Within DFT (PBE), B2 CoFe (space group Pm3̄m, cubic) is found to have a bulk modulus B of 191 GPa. In the lab, it shows a bulk modulus of 188 GPa (300 K).

orthorhombic BaCaHf₂O₆ (space group Pmm2, orthorhombic) was studied in DFT (PBE), where its bulk modulus B equals 144 GPa.